r2SCAN run on bismuth tungsten oxide (Bi₂WO₆) [#41] finished: volume = 13.9 Å³/atom; vs experiment: Bi2WO6 (Pca21): volume 13.53 Å³/atom (296 K, diffraction)
r2SCAN run on CdSn₉Sb₂O₂₄ [#3] finished: volume = 11.9 Å³/atom
r2SCAN run on Nd₂Mg₃O₂Br₈ [#164] finished: volume = 26.7 Å³/atom
r2SCAN+D3 run on yttrium triamide (Y(NH₂)₃) [#176] finished: volume = 11.3 Å³/atom
r2SCAN run on skutterudite LaRu₄As₁₂ finished: volume = 18.4 Å³/atom
r2SCAN+rVV10 run on Nd₂SbTe₃ [#11] finished: volume = 30.1 Å³/atom
r2SCAN+rVV10 run on silver(I) cyanate (AgOCN) [#11] finished: volume = 14.0 Å³/atom; vs experiment: volume 14.89 Å³/atom (diffraction)
r2SCAN+rVV10 run on RbScSn₂O₆ [#12] finished: volume = 14.9 Å³/atom
r2SCAN run on eta-molybdenum monocarbide finished: volume = 10.3 Å³/atom
r2SCAN run on potassium lutetium double phosphate (K₃Lu(PO₄)₂) [#164] finished: volume = 14.6 Å³/atom; vs experiment: K3Lu(PO4)2 (P-3): volume 14.68 Å³/atom (diffraction)
r2SCAN+rVV10 run on LiTlSb₂ [#47] finished: volume = 26.4 Å³/atom
r2SCAN run on KLa₂PaO₆ [#194] finished: volume = 16.2 Å³/atom
r2SCAN run on strontium pernitride (SrN₂) [#139] finished: volume = 15.2 Å³/atom
r2SCAN run on Na2BaPt [Cmcm] finished: volume = 34.5 Å³/atom
r2SCAN run on ordered TiGe₀.₅Si₁.₅ [#38] finished: volume = 14.7 Å³/atom
r2SCAN+rVV10 run on CuIn2S3I [Cm] finished: volume = 25.4 Å³/atom